Calculated properties

Formula & Space group & System & Method & Remark & Result & measured \\
\hline
molybdenum ditelluride & - & nanosheet, isotropic in-plane strain of -0.5% & HSE06 & - & calculated direct band gap 1.600 eV & - \\
Ga3Sn & Cm & - & PBEsol & without LO-TO splitting & highest-frequency Γ mode without LO–TO splitting 226 cm-1 & - \\
intermetallic RhCo2Ni & #25 & - & PET-OMat-S (machine-learned potential) & - & E_form 0.03 eV per atom & - \\
tetragonal CsAuCl3 perovskite & I4/mmm & - & PBE & - & average volume per atom 32.9 Å³/atom & volume = 30.49 Å³/atom (diffraction) \\
GaBi5Se4Te5 & #156 & - & r2SCAN & doubtful: it includes the strain energy of another functional's geometry & E_form -0.30 eV per atom & - \\
Li2FeCuO4 (lithium iron copper oxide) & #119 & - & PBEsol & - & unit-cell parameter a 4.030 Å; c lattice constant 8.284 Å; volumetric mass density 4.870 g cm⁻³; mean nearest-neighbour (NN) spacing 1.945 Å; distance from iron to the closest atom in its first coordination shell 1.837 Å; first-shell Fe bond distance (max.) 2.016 Å & - \\
ordered W0.5Mo0.5Te2 & #11 & - & optB88-vdW & - & average volume per atom 27.5 Å³/atom & - \\
GeYInSe4 & #119 & - & PBE & doubtful & electronic density of states near the Fermi level (within about 0.2 eV) 0.216 states/eV per atom & - \\
intermetallic NiAg2 & #139 & - & MACE-MPA-0 (machine-learned potential) & - & average volume per atom 15.6 Å³/atom & - \\
FeNiB2 (iron nickel boride) & #119 & -3.6% biaxial strain parallel to (001) & r2SCAN & - & electronic density of states near the Fermi level (within about 0.2 eV) 0.425 states/eV per atom; near-E_F spin polarization 4.67 %; max. atomic spin moment m_s 1.662 μB & - \\
ordered Cs0.5K0.5Cl & #63 & - & PET-OMat-S (machine-learned potential) & - & average volume per atom 37.6 Å³/atom & - \\
ordered In0.6Ga0.4P & #160 & - & PET-OMat-S (machine-learned potential) & - & E_form -0.28 eV per atom & - \\
GaVC2 (gallium vanadium carbide) & #160 & - & r2SCAN & doubtful: it includes the strain energy of another functional's geometry & E_form 0.26 eV per atom & - \\
low cristobalite (silicon dioxide) & - & strained +6.75% in shear between [001] and [100] & LDA & - & static dielectric constant κ 4.2 & unstrained SiO2 (cristobalite, P41212): static permittivity = 3.81 (ceramic, microwave frequency) \\
ordered ReSe0.5Te1.5 & #156 & at 6 GPa & PBE+D3(BJ) & - & unit-cell parameter a 3.279 Å; c lattice constant 13.09 Å; volumetric mass density 11.36 g cm⁻³; mean nearest-neighbour (NN) spacing 2.628 Å; avg. NN distance at the Re site (6 neighbors) 2.648 Å & - \\
ordered W0.5Mo0.5Co3 & #187 & - & SevenNet-0 (machine-learned potential) & - & incompressibility 269 GPa & - \\
PdAu3Sn2 & C2/m & - & PET-MAD-S 1.6 (machine-learned potential) & - & average volume per atom 20.4 Å³/atom & - \\
NbTa2SbO10 & #25 & - & PBE0 & - & calculated direct band gap 4.037 eV & - \\
MoSiC2 & #156 & +2% biaxial strain parallel to (10-10) & r²SCAN+SOC & doubtful: the average over energy may be far from the value at the Fermi level itself, and can even change the other way & electronic density of states near the Fermi level (within about 0.2 eV) 0.283 states/eV per atom & - \\
ordered PtGe0.5Si0.5 & #26 & -0.75% uniaxial strain parallel to [010] & LDA & - & first-shell Si bond distance (max.) 2.946 Å; average lateral strain 0.258 % & - \\
4H-silicon carbide & - & +1% uniaxial strain parallel to [11-20] & PBEsol & - & average volume per atom 10.5 Å³/atom & unstrained SiC (R3m): volume = 10.36 Å³/atom (diffraction) \\
MoSi2-type AlAu2 & #139 & at 12 GPa & PBEsol & - & unit-cell parameter a 3.243 Å; c lattice constant 8.613 Å; volumetric mass density 15.43 g cm⁻³; mean nearest-neighbour (NN) spacing 2.661 Å; distance from aluminum to the closest atom in its first coordination shell 2.661 Å; first-shell Al bond distance (max.) 3.243 Å & - \\
LiMgPdSn-type CoFeRuSi & - & - & r2SCAN & - & ⟨v_F⟩ 5.951 10⁵ m/s; max. atomic spin moment m_s 3.090 μB & - \\
TaWSi4 (tantalum tungsten silicide) & #65 & at the lattice parameters of VWSi4 & PBE & - & electronic density of states near the Fermi level (within about 0.2 eV) 0.225 states/eV per atom & - \\